Computed values

ordered W₀.₅Mo₀.₅SeTe (P3m1), under uniaxial strain of +0.75% in the [11-20] direction by GW (G0W0 from PBE) => computed bandgap energy 0.93 eV
K₂AuP (Cmcm) by PBE0 => computed bandgap energy 2.18 eV
ordered Hf₀.₅Ti₀.₅O₂ (I-4m2), at a pressure of 10 GPa by GW (G0W0 from PBE) => computed bandgap energy 4.07 eV [expt.: Hf0.5Ti0.5O2 (orthorhombic, Pbcn): optical gap = 3.42 eV (film, annealed, indirect allowed transition, XPS Hf:Ti 0.38:0.62, optical absorption)]
TiAl₃O₆ (R3), (0001) in-plane biaxial strain of +0.75% by DFT (PBEsol) => computed bandgap energy 0.00 eV
MoSSe (P-6m2) by optB88-vdW => computed bandgap energy 0.68 eV [expt.: MoSSe (P3m1): optical gap = 1.68 eV (film, 1 layer, photoluminescence)]
Fe₂Co₅Ni (P4/mmm) by PW91 => computed bandgap energy 0.00 eV
Ag₂Cd (I4/mmm), (001) in-plane biaxial strain of +0.75% by vdW-DF-cx => computed bandgap energy 0.00 eV
ordered Ga₀.₆Al₀.₄P₀.₂As₀.₈ (R3m), uniaxial [0001] strain of +2%, laterally clamped by TPSS => computed bandgap energy 0.85 eV
MoSe2, sheet by rev-vdW-DF2 => computed bandgap energy 1.47 eV
ordered In₀.₅Al₁.₅O₃ (R32), R3 atomic arrangement with 38% mixed pairs by DFT (PBEsol) => computed bandgap energy 3.67 eV
ZrReSi (P-62m) by DFT (PBE) => computed bandgap energy 0.00 eV
NaCl-type cesium bromide by DFT (PBE) => computed bandgap energy 4.27 eV [expt.: CsBr (CsCl type, Pm-3m): band gap = 7.3 eV (mostly low-temperature values)]
ordered Sc₀.₄In₀.₄Al₀.₂N (R3m), (0001) in-plane biaxial strain of -0.8% by LAK => computed bandgap energy 1.61 eV
PbCaTi₂O₆ (P4/mmm) by DFT (r2SCAN) => computed bandgap energy 2.34 eV
IrLi₃N (Pm-3m) by DFT (PBE) => computed bandgap energy 0.00 eV
ordered Hf₀.₅Zr₀.₅Se₂ (Cmmm) by DFT (r2SCAN) => computed bandgap energy 0.24 eV